DFT results

## Co2GeF8 [P-1]
r2SCAN+U results
remark: without LO-TO splitting
highest-frequency Γ mode without LO–TO splitting: 653 cm^-1

## VSb(PO4)2 [P21/m]
r2SCAN+U results
remark: without LO-TO splitting
highest-frequency Γ mode without LO–TO splitting: 1274 cm^-1

## Na₂Co(SeO₄)₂·2H₂O [P-1, #2]
r2SCAN+U results
remark: without LO-TO splitting
highest-frequency Γ mode without LO–TO splitting: 3407 cm^-1

## Ba₃MgSi₂O₈ [P-3, #147]
DFT-r2SCAN results
remark: without LO-TO splitting
highest-frequency Γ mode without LO–TO splitting: 985 cm^-1

## Cu2CrS4 [I-42m]
r2SCAN+rVV10 results
remark: without LO-TO splitting
highest-frequency Γ mode without LO–TO splitting: 478 cm^-1

## CaMg₂Cl₆·12H₂O [R-3, #148]
r2SCAN+rVV10 results
remark: has imaginary modes; without LO-TO splitting
highest-frequency Γ mode without LO–TO splitting: 3771 cm^-1

## Ba3Sc2TeO9 [P63mc]
DFT-r2SCAN results
remark: without LO-TO splitting
highest-frequency Γ mode without LO–TO splitting: 801 cm^-1

## HfZr₂Pd₄Sb₄ [I-42m, #121]
DFT-r2SCAN results
remark: without LO-TO splitting
highest-frequency Γ mode without LO–TO splitting: 219 cm^-1

## Ca2TeO5 [C2/c]
DFT-r2SCAN results
remark: without LO-TO splitting
highest-frequency Γ mode without LO–TO splitting: 720 cm^-1

## BiSbSe₃ [Pnma, #62]
r2SCAN+rVV10 results
remark: without LO-TO splitting
highest-frequency Γ mode without LO–TO splitting: 203 cm^-1

## ZnNbF₆ [C2/m, #12]
DFT-r2SCAN results
remark: has imaginary modes; without LO-TO splitting
highest-frequency Γ mode without LO–TO splitting: 653 cm^-1

## olivine-type CoPO₄
r2SCAN+U results
remark: without LO-TO splitting
highest-frequency Γ mode without LO–TO splitting: 1169 cm^-1

## CaCu₂F₈ [I422, #97]
DFT-r2SCAN results
remark: without LO-TO splitting
highest-frequency Γ mode without LO–TO splitting: 664 cm^-1

## Ir₃Sn₇ [Im-3m, #229]
DFT-r2SCAN results
remark: without LO-TO splitting
highest-frequency Γ mode without LO–TO splitting: 229 cm^-1

## WCl₄ [P-1, #2]
r2SCAN+U+rVV10 results
remark: without LO-TO splitting
highest-frequency Γ mode without LO–TO splitting: 364 cm^-1

## AgVO3 [R-3]
DFT-r2SCAN results
remark: without LO-TO splitting
highest-frequency Γ mode without LO–TO splitting: 798 cm^-1
measured: AgVO3 (C2/c): highest zone-centre phonon = 930 cm⁻¹ (powder, ATR-FTIR)